Calculated properties

compound, symmetry, system, method, result, measured
CrSc3O6, No. 148, -, RPBE, lattice parameter a 8.896 Å; cell length c 10.380 Å, "a = 8.82, c = 10.22 Å"
LuLa3Se6, No. 58, -, revPBE, lattice parameter a 14.898 Å; cell length b 17.937 Å; cell length c 4.222 Å, "a = 14.62, b = 17.574, c = 4.154 Å (193 K, diffraction, on the paper's own axes)"
thortveitite-type manganous pyrophosphate, No. 12, -, BLYP, ΔEf -2.00 eV atom⁻¹, -
zircon-type dysprosium vanadate, -, -, AM05, bulk modulus K 136 GPa, bulk modulus 140 GPa (from the elastic constants)
CuBaTeF, No. 129, -, HSEsol, ΔEf -2.15 eV atom⁻¹, -
GdAgGe, P-62m, -, BLYP, Gd spin magnetic moment ms 6.92 μB, -
ZrI3, Pmmn, -, MS2, lattice parameter a 6.672 Å; cell length b 13.250 Å; cell length c 7.666 Å, "a = 6.679, b = 12.594, c = 7.292 Å (293 K, diffraction, on the paper's own axes)"
rock-salt calcium selenide, -, -, revTPSS, lattice parameter a 5.932 Å, a = 5.91 Å (rocksalt)
SnGa4Ba4Se12, No. 114, -, SCAN, theoretical Eg (direct) 1.83 eV, band gap 2.16 eV (tetragonal)
PbCsI2Br, No. 62, on the r2SCAN+rVV10 structure, PBE0, theoretical Eg (direct) 3.00 eV, -
KSi2P3, C2/c, -, DFT-LDA, V/N 21.5 Å^3/atom, "volume 22.44 Å³/atom (296 K, diffraction)"
barium manganese arsenide, No. 139, -, AM05, Mn spin magnetic moment ms 3.06 μB, "ordered moment 3.88 μB (tetragonal ThCr2Si2-type, for Mn, 10 K, neutron powder diffraction)"
CsGdCdSe3, Cmcm, on the r2SCAN+rVV10 structure, HSE06 hybrid DFT, theoretical Eg (direct) 3.11 eV, "band gap 2.54 eV (single crystal, (001) face)"
antifluorite potassium selenide, -, -, PBE0, ΔEf -1.22 eV atom⁻¹, formation enthalpy -372.6 kJ/mol
CeSn3, Pm-3m, -, r2SCAN+D4, V/N 26.0 Å^3/atom, volume 26.14 Å³/atom (diffraction)
chromium difluoride, No. 14, -, revTPSS, lattice parameter a 3.622 Å; cell length b 4.675 Å; cell length c 5.510 Å; β 120.86 °, "a = 3.513, b = 4.713, c = 5.565 Å (293 K, powder XRD, on the paper's own axes)"